Calculated properties

## tetragonal ZrTiCu (I4mm, tetragonal)
DFT-PBEsol results
remark: without LO-TO splitting
ω_max(Γ): 262 cm^-1

## cubic LiCaIrH6 (F-43m, cubic)
N12 results
G_Hill: 30.89 GPa
Hill Young's modulus EH: 76.85 GPa
c11: 96.56 GPa
c12: 26.80 GPa
c44: 28.48 GPa

## trigonal Cs2NaTa3O9 (P-3m1, trigonal)
MACE-MPA-0+D3(BJ) (machine-learned potential) results
bulk modulus: 179 GPa

## orthorhombic CdSnGeO4 (Pmc21, orthorhombic)
DFT-HSE06 results
calculated energy band gap: 1.12 eV

## tetragonal Hf2CuNi3Al2 (P-4m2, tetragonal)
DFT-r2SCAN results
volumetric mass density: 9.656 g/cm^3
average nearest-neighbor distance ⟨dNN⟩: 2.620 Å
lattice parameter a: 4.290 Å
c: 6.079 Å
average nearest-neighbor distance at the 8-coordinate Cu site: 2.639 Å

## cubic CaYAuAg (F-43m, cubic)
DFT-HSE06 results
frequency of the lowest Γ-point optical mode (negative values denote imaginary frequencies): 54.59 cm^-1

## tetragonal lead(II) titanate (P4mm, tetragonal), +2% [100] uniaxial strain
DFT-r2SCAN results
V/N: 13.1 Å³ per atom
measured: unstrained PbTiO3 (P4mm): volume = 12.63 Å³/atom (diffraction)

## Ca2VO3 (Immm), +1.6% uniaxial strain along [010]
r2SCAN+D3(BJ) results
max. atomic spin moment ms: 2.322 μ_B
E_strain: 2.587 meV per atom
uniaxial stress σ (positive in tension): 4.165 GPa

## BeSe (P42/mnm), +2% uniaxial strain along [001], other dimensions held
DFT (LDA) results
calculated smallest direct gap: 3.075 eV
measured: unstrained BeSe (zincblende, F-43m): smallest direct gap = 5.5 eV (direct gap at zone centre)

## tetragonal MgCd2Hg2Se5 (I-4m2, tetragonal), -3.6% [110] uniaxial strain
DFT-HSE06 results
calculated energy band gap: 0.85 eV

## tetragonal Ba2RuRhGe2 (P-4m2, tetragonal)
DFT-PBEsol results
ΔHf: -0.59 eV atom⁻¹

## orthorhombic MgCdSSe (Pmm2, orthorhombic)
RS-DDH results
calculated energy band gap: 2.87 eV

## tetragonal KAuSe2 (P4/mbm, tetragonal), (100) in-plane biaxial strain of -3%, no out-of-plane cell relaxation
HISS results
frequency of the lowest Γ-point optical mode (negative values denote imaginary frequencies): 21.45 cm^-1

## anatase titanium(IV) oxide, uniaxial [001] strain of +1.6%, laterally clamped
DFT-HSE06 results
calculated energy band gap: 3.74 eV
measured: unstrained TiO2 (anatase, I41/amd): band gap = 3.2 eV (bulk value)

## trigonal SrMg5P4 (P-3m1, trigonal)
DFT-r2SCAN results
frequency of the lowest Γ-point optical mode (negative values denote imaginary frequencies): 87.45 cm^-1
mean electronic dielectric constant ε∞: 7.341
zero-frequency electronic refractive index (directional average): 2.709

## tetragonal Al4P3Sb (I-42m, tetragonal)
DFT-PBEsol results
V/N: 22.3 Å³ per atom

## orthorhombic Sc3AuGa2AlGe2 (Amm2, orthorhombic)
DFT-r2SCAN results
V/N: 17.9 Å³ per atom

## LiThNS (R-3m), on the lattice of LiThNSe
DFT-r2SCAN results
εs: 19.5

## cubic ZnSiO3 (zinc metasilicate) (Pm-3m, cubic)
MACE-MPA-0 (machine-learned potential) results
V/N: 8.8 Å³ per atom
measured: ZnSiO3 (C2/c): volume = 11.05 Å³/atom (diffraction)

## orthorhombic CaSn2Se3 (Immm, orthorhombic), [001]–[010] shear strain: +1.5%
DFT-HSE06 results
remark: doubtful: the cell may not be fully relaxed
calculated smallest direct gap: 1.002 eV
E_strain: 0.286 meV per atom
shear stress τ: 0.275 GPa

## rhombohedral arsenic, uniaxial [11-20] strain of -3%, laterally clamped
GAM results
DOS within ~0.2 eV of EF: 0.097 states/eV per atom

## cubic MgRhPtAl (F-43m, cubic)
DFT-HSE06 results
remark: doubtful: it includes the strain energy of another functional's geometry
ΔHf: -1.10 eV atom⁻¹

## half-Heusler TiIrSb (F-43m, cubic)
DFT-HSE06 results
calculated smallest direct gap: 2.601 eV
hole effective mass mh* harmonically averaged over directions: 0.521 mₑ
G_Hill: 77.30 GPa
Hill Young's modulus EH: 201.8 GPa
c11: 267.6 GPa
c12: 125.7 GPa
measured: smallest direct gap = 2.4 eV (powder, diffuse reflectance)

## Ta2Nb4AsP5 (Cm)
DFT (LDA) results
remark: doubtful: it includes the strain energy of another functional's geometry
ΔHf: -1.02 eV atom⁻¹